Computed values

## tetragonal CuCs5O2Te in P4/mmm, at 1.5 GPa
DFT-PBEsol results
remark: without LO-TO splitting
highest-frequency Γ mode without LO–TO splitting: 632 cm⁻¹

## CF5NS2 in P-1, at 4 GPa
MACE-MPA-0+D3(BJ) (machine-learned potential) results
remark: without LO-TO splitting
highest-frequency Γ mode without LO–TO splitting: 1904 cm⁻¹

## orthorhombic Al4Ni2IrPt in Pmm2
MACE-MPA-0 (machine-learned potential) results
remark: without LO-TO splitting
highest-frequency Γ mode without LO–TO splitting: 330 cm⁻¹

## rhombohedral NiPdCl6 in R-3
DFT (r2SCAN) results
remark: not the ground state; without LO-TO splitting
highest-frequency Γ mode without LO–TO splitting: 313 cm⁻¹

## MgCd2Hg2Se5 in I-4m2
DFT (r2SCAN) results
remark: without LO-TO splitting
highest-frequency Γ mode without LO–TO splitting: 294 cm⁻¹

## TiCo3Ga4 in P4/mmm, on the lattice of MnCo3Ga4
DFT-PBEsol results
remark: without LO-TO splitting
highest-frequency Γ mode without LO–TO splitting: 295 cm⁻¹

## alpha-B, at 5 GPa
DFT (r2SCAN) results
remark: without LO-TO splitting
highest-frequency Γ mode without LO–TO splitting: 1221 cm⁻¹

## tetragonal CrHfN in P4/nmm
hybrid DFT (HSE06) results
remark: without LO-TO splitting
highest-frequency Γ mode without LO–TO splitting: 575 cm⁻¹

## trigonal Hg2Au2YMg in P-3m1
PET-OMAD-S (machine-learned potential) results
remark: without LO-TO splitting
highest-frequency Γ mode without LO–TO splitting: 239 cm⁻¹

## rock-salt InP in Fm-3m
DFT (LDA) results
remark: without LO-TO splitting
highest-frequency Γ mode without LO–TO splitting: 178 cm⁻¹
expt.: InP (F-43m): highest zone-centre phonon 304 cm⁻¹ (at room temperature, by Raman scattering, on a single crystal)

## Rb2NaGaI4 in P2/m
PET-OMat-S (machine-learned potential) results
remark: without LO-TO splitting
highest-frequency Γ mode without LO–TO splitting: 113 cm⁻¹

## triclinic InAsS3Se in P1
SevenNet-l3i5 (machine-learned potential) results
remark: without LO-TO splitting
highest-frequency Γ mode without LO–TO splitting: 380 cm⁻¹

## tetragonal Ni2CuW in I-4m2
DFT-PBEsol results
remark: without LO-TO splitting
highest-frequency Γ mode without LO–TO splitting: 264 cm⁻¹

## orthorhombic AlCu2PdPt2Ti3 in Amm2
DFT-PBEsol results
remark: without LO-TO splitting
highest-frequency Γ mode without LO–TO splitting: 353 cm⁻¹

## tetragonal ordered InP0.8Sb0.2 in I-4m2, -2% biaxial strain in the (001) plane
PET-OMAD-S (machine-learned potential) results
remark: without LO-TO splitting
highest-frequency Γ mode without LO–TO splitting: 325 cm⁻¹

## cubic GaRh2Li in Fm-3m, on the lattice of LiRh2Al
GAM results
remark: without LO-TO splitting
highest-frequency Γ mode without LO–TO splitting: 465 cm⁻¹